Calculated properties

Within HSE06@PBE, W3MoSe6Te2 (P3m1) (-0.75% biaxial strain in the (0001) plane) is found to have a theoretical direct band gap of 1.852 eV. Within GGA-PBEsol, cubic AsTe (Fm-3m, no. 225) is found to have a lattice parameter a of 5.836 Å, a density ρ of 6.766 g cm⁻³, an average nearest-neighbor distance of 2.918 Å, a shortest As nearest-neighbour distance of 2.918 Å and a maximum first-shell bond length around arsenic of 2.918 Å. ZnSnO2 (P21/m) was studied in r²SCAN+D3(BJ), where its average Zn-site bond length (4 nearest neighbors) equals 2.036 Å. 2H delafossite CuInO2 (at 3 GPa) was studied in GGA-PBE (remark: doubtful), where its length of lattice vector c equals 11.65 Å. Within GGA-PBE, hcp iron (P6_3/mmc, no. 194) (+0.75% biaxial strain in the (10-10) plane) (remark: doubtful) is found to have a length of lattice vector c of 3.914 Å, a density ρ of 9.025 g cm⁻³, an average nearest-neighbor distance of 2.417 Å, a shortest Fe nearest-neighbour distance of 2.417 Å, a maximum first-shell bond length around iron of 2.477 Å and an ε_zz (z normal to the (10-10) plane) of -0.439 %. In experiments on unstrained Fe (cubic), the density is 7.87 g/cm³. hexagonal MoCr2Sr3O9 (P6_3/mmc, no. 194) was studied in PBE+U, where its largest single-site spin moment (m_max) equals 2.830 Bohr magnetons. Within r²SCAN, CuBiF4 (R-3m) (at 5 GPa) is found to have a lattice parameter a of 4.011 Å, a length of lattice vector c of 17.09 Å, a density ρ of 7.290 g cm⁻³, an average nearest-neighbor distance of 2.231 Å, a shortest Cu nearest-neighbour distance of 2.243 Å and a maximum first-shell bond length around copper of 2.400 Å. monoclinic Nb2Ta2CN3 (Cm, no. 8) was studied in DFT-LDA, where its cell volume per atom equals 12.9 Å^3/atom. Within revPBE, orthorhombic V2TaHfSi4 (Pmmm, no. 47) is found to have a N(E) within ~0.2 eV of E_F of 0.606 states/eV per atom. Within SCAN, hexagonal VHfN2 (P-6m2, no. 187) (remark: doubtful: it includes the strain energy of another functional's geometry) is found to have a formation energy of -1.45 eV per atom. trigonal ordered PbGe0.5Sn0.5 (P3m1, no. 156) was studied in PET-MAD-S 1.6 (machine-learned potential), where its cell volume per atom equals 35.3 Å^3/atom. Within rigid-ion Morse (force field), cubic barium zirconate (started as R3m) is found to have a cell volume per atom of 14.8 Å^3/atom. In experiments on it, the volume is 14.73 Å³/atom (diffraction). Within RPBE, an ultrathin sheet of Bi2BrICl4 is found to have an effective mass of electrons of 0.73 m₀. tetragonal SnBaO2S (P4mm, no. 99) was studied in revPBE (remark: doubtful: it includes the strain energy of another functional's geometry), where its formation energy equals -1.68 eV per atom. Within rev-vdW-DF2, tetragonal Cd4SSe2Te (P4mm, no. 99) is found to have a density ρ of 6.630 g cm⁻³, an average nearest-neighbor distance of 2.753 Å, a lattice parameter a of 4.041 Å, a length of lattice vector c of 11.77 Å and a Cd-site bond distance averaged over the first neighbor shell of 2.812 Å. Within GGA-PBE, calcite-type scandium borate (+3.6% biaxial strain in the (0001) plane, other dimensions held) is found to have an E_strain of 33.11 meV atom⁻¹ and a mean in-plane normal stress in the tension-positive convention of 13.72 GPa. alpha-quartz silica (P3_121, no. 152) was studied in non-SCC DFTB (tight binding), where its cell volume per atom equals 12.3 Å^3/atom. In the lab, it shows a volume of 12.55 Å³/atom (diffraction). Within HSE06@PBE, trigonal H2Sb2HfO6 (P-3m1, no. 164) (at 3 GPa) is found to have a theoretical direct band gap of 4.947 eV. rhombohedral ordered AlSe0.5S0.5 (R3m, no. 160) (at 3 GPa) was studied in PBE+D3(BJ), where its cell volume per atom equals 21.2 Å^3/atom. Li2O (Fm-3m) (at 1.5 GPa) was studied in GGA-PBE, where its directional harmonic mean hole mass ⟨1/m_h*⟩⁻¹ equals 1.345 m₀. YTaO4 (C2/m) (-2% uniaxial strain along [100]) was studied in GGA-PBE, where its maximum first-shell bond length around tantalum equals 2.271 Å and its mean strain normal to the load axis equals 0.620 %. monoclinic ordered WSe0.75Te1.25 (Pm, no. 6) (+1% biaxial strain in the (001) plane) was studied in r²SCAN, where its N(E) within ~0.4 eV of E_F equals 0.226 states/eV per atom. Within r²SCAN, tetragonal Hg2GeSe4 (I-4, no. 82) is found to have a lattice parameter a of 5.763 Å, a length of lattice vector c of 11.48 Å, a density ρ of 6.875 g cm⁻³, an average nearest-neighbor distance of 2.471 Å, a shortest Ge nearest-neighbour distance of 2.381 Å and a maximum first-shell bond length around germanium of 2.381 Å. In experiments on Hg2GeSe4 (I-4), a = 5.679, c = 11.258 Å (low-temperature tetragonal, 298 K) and the density is 7.179 g/cm³ (tetragonal, low-temperature modification, calculated from X-ray cell). Within GGA-PBEsol, CaF2 (Fm-3m) (-1% biaxial strain in the (001) plane) is found to have an effective mass of electrons of 0.54 m₀.